BaTl$_4$Sb$_2$ (space group C2/m) was studied in DFT-PBEsol, where its volumetric mass density equals 8.940 g/cm3, its average nearest-neighbor distance equals 3.103 Å, its unit-cell edge length a equals 10.99 Å, its unit-cell edge length b equals 5.341 Å, its length of lattice vector c equals 9.359 Å and its conventional-cell β equals 125.9 °.
In$_2$HfCl$_6$ (space group P$\bar{3}$m1) was studied in r²SCAN+rVV10, where its volumetric mass density equals 4.285 g/cm3, its average nearest-neighbor distance equals 2.622 Å, its unit-cell edge length a equals 6.975 Å, its length of lattice vector c equals 5.711 Å and its average nearest-neighbor distance at the 6-coordinate Hf site equals 2.440 Å.
TiRhAuSn (space group F$\bar{4}$3m) was studied in DFT (r2SCAN), where its volumetric mass density equals 11.42 g/cm3, its average nearest-neighbor distance equals 2.803 Å, its unit-cell edge length a equals 6.474 Å and its average nearest-neighbor distance at the 8-coordinate Au site equals 2.803 Å.
WAl$_2$OF$_5$ (space group I4mm) was studied in DFT (r2SCAN), where its volumetric mass density equals 3.691 g/cm3, its average nearest-neighbor distance equals 2.063 Å, its unit-cell edge length a equals 5.784 Å, its length of lattice vector c equals 9.382 Å and its average nearest-neighbor distance at the 12-coordinate Al site equals 3.054 Å.
Cu$_2$ZnSiSSe$_3$ (space group Cc) was studied in hybrid DFT (HSE06), where its volumetric mass density equals 4.922 g/cm3, its average nearest-neighbor distance equals 2.273 Å, its unit-cell edge length a equals 10.79 Å, its unit-cell edge length b equals 7.837 Å, its length of lattice vector c equals 7.810 Å and its conventional-cell β equals 90.51 °.
Within DFT-PBEsol, In$_7$AlP$_8$ (space group Pmm2) is found to have a volumetric mass density of 5.455 g/cm3, an average nearest-neighbor distance of 2.510 Å, a unit-cell edge length a of 5.093 Å, a unit-cell edge length b of 5.185 Å, a length of lattice vector c of 12.43 Å and an average nearest-neighbor distance at the 8-coordinate P site of 2.938 Å.
NbSn$_2$S$_2$Se$_4$ (space group P3m1) was studied in r²SCAN+D3(BJ), where its volumetric mass density equals 5.501 g/cm3, its average nearest-neighbor distance equals 2.655 Å, its unit-cell edge length a equals 3.603 Å, its length of lattice vector c equals 19.07 Å and its average nearest-neighbor distance at the 6-coordinate Sn site equals 2.711 Å.
Within DFT (r2SCAN), PtCoSi$_4$ (space group R$\bar{3}$m) is found to have a volumetric mass density of 7.163 g/cm3, an average nearest-neighbor distance of 2.322 Å, a unit-cell edge length a of 3.879 Å, a length of lattice vector c of 39.12 Å and an average nearest-neighbor distance at the 8-coordinate Pt site of 2.476 Å.
Co$_3$Pt$_2$Cu$_2$ (space group C2/m) was studied in DFT-PBEsol, where its volumetric mass density equals 13.52 g/cm3, its average nearest-neighbor distance equals 2.490 Å, its unit-cell edge length a equals 10.70 Å, its unit-cell edge length b equals 2.650 Å, its length of lattice vector c equals 6.356 Å and its conventional-cell β equals 108.8 °.
Sn$_4$ZnSe$_2$Te$_3$ (space group R3m) was studied in DFT (r2SCAN), where its volumetric mass density equals 5.953 g/cm3, its average nearest-neighbor distance equals 2.868 Å, its unit-cell edge length a equals 4.316 Å, its length of lattice vector c equals 56.08 Å and its average nearest-neighbor distance at the 6-coordinate Zn site equals 3.015 Å.
Within r²SCAN+rVV10, NbWHf2Te8 (space group Pmm2) is found to have a volumetric mass density of 8.002 g/cm3, an average nearest-neighbor distance of 2.815 Å, a unit-cell edge length a of 3.771 Å, a unit-cell edge length b of 13.95 Å, a length of lattice vector c of 6.526 Å and an average nearest-neighbor distance at the 8-coordinate Hf site of 3.090 Å.
SiH$_3$BrClF (space group Pnma) was studied in r²SCAN+D3(BJ), where its volumetric mass density equals 2.159 g/cm3, its average nearest-neighbor distance equals 1.688 Å, its unit-cell edge length a equals 9.612 Å, its unit-cell edge length b equals 6.867 Å, its length of lattice vector c equals 7.713 Å and its average nearest-neighbor distance at the 3-coordinate Si site equals 1.474 Å.
CrB-type YGe (space group Cmcm) was studied in DFT-PBEsol, where its volumetric mass density equals 6.091 g/cm3, its average nearest-neighbor distance equals 2.797 Å, its unit-cell edge length a equals 4.238 Å, its unit-cell edge length b equals 10.62 Å, its length of lattice vector c equals 3.915 Å and its average nearest-neighbor distance at the 9-coordinate Ge site equals 2.930 Å. In experiments on it, a = 4.262, b = 10.694, c = 3.941 Å (powder, diffraction, on the paper's own axes).
Within DFT (r2SCAN), Hf$_4$InGa (space group C2/m) is found to have a volumetric mass density of 12.04 g/cm3, an average nearest-neighbor distance of 2.939 Å, a unit-cell edge length a of 10.76 Å, a unit-cell edge length b of 3.251 Å, a length of lattice vector c of 7.565 Å and a conventional-cell β of 110.5 °.
Within hybrid DFT (HSE06), Mg4HfSiO8 (space group P3m1) is found to have a volumetric mass density of 4.521 g/cm3, an average nearest-neighbor distance of 1.850 Å, a unit-cell edge length a of 6.030 Å, a length of lattice vector c of 5.037 Å and an average nearest-neighbor distance at the 4-coordinate Hf site of 1.935 Å.
Within DFT-PBEsol, UAgAl (space group P6$_3$/mmc) is found to have a volumetric mass density of 10.95 g/cm3, an average nearest-neighbor distance of 2.775 Å, a unit-cell edge length a of 4.851 Å, a length of lattice vector c of 5.550 Å and an average nearest-neighbor distance at the 11-coordinate Al site of 2.973 Å.